DFT results

Within HISS, NbWMo4 in P3m1 is found to have a calculated band gap of 0.00 eV. tetragonal MoHf2 in P4/mmm was studied in MACE-MPA-0 (machine-learned potential) (remark: without LO-TO splitting), where its top optical phonon equals 130 cm-1. monoclinic NbTaGa2O8 in Cm was studied in SevenNet-l3i5+D3(BJ) (machine-learned potential), where its bulk modulus equals 170 GPa. Within DFT-r2SCAN, tetragonal InAu2Pt in I-4m2 is found to have a phonon-limited resistivity at 300 K of 10.9 μΩ cm. Within HSE12, Ni3CuN in Pm-3m is found to have a volume of 10.3 Å³/atom. monoclinic ThNa2K2S4 in C2/m was studied in r2SCAN+D4+SOC (remark: doubtful), where its hole mass (harmonic mean over directions) equals 1.388 m_e. tetragonal RuFeMn4Ti6 in I4/mmm was studied in DFT-PBEsol, where its volume equals 12.9 Å³/atom. Within evGW@r2SCAN, monoclinic Ga2In3P2Sb3 in C2 is found to have a calculated band gap of 0.88 eV. Within DFT-r2SCAN, AgIn2NiBiSb in C2 (remark: without LO-TO splitting) is found to have a top optical phonon of 150 cm-1. orthorhombic CuGeO3 (-1% (001) biaxial strain) was studied in optB86b-vdW+U (remark: not the ground state), where its net moment equals 0.20 μB/atom. Within vdW-DF, hexagonal Ga2Co3Sr in P6/mmm is found to have a net moment of 0.33 μB/atom. monoclinic Y2B2O4SeS in Cm was studied in DFT-PBEsol, where its mean electronic relative permittivity equals 4.149 and its long-wavelength refractive index (mean over directions) equals 2.037. Within r2SCAN+rVV10, Sn2Sb2Te5 in P-3m1 is found to have a lowest optical phonon at the zone centre (negative if imaginary) of 26.37 cm⁻¹. orthorhombic PbSi4C in Imm2 was studied in DFT-r2SCAN, where its volume equals 19.3 Å³/atom. Within BLYP, α-GaAgO2 in R-3m (ε = +3% along [1-100], all other strain components zero) is found to have a calculated band gap of 0.72 eV. Experiment gives unstrained GaAgO2 (3-layer polytype, R-3m) a band gap of 2.5 eV (powder, diffuse reflectance). Within LAK, monoclinic V2Ca2O7 in C2/m (remark: doubtful: it includes the strain energy of another functional's geometry) is found to have an energy of formation of -3.08 eV/atom. In experiments on V2Ca2O7 (P-1), the formation enthalpy is -3083 kJ/mol (298 K, Kubaschewski's thermochemical tables).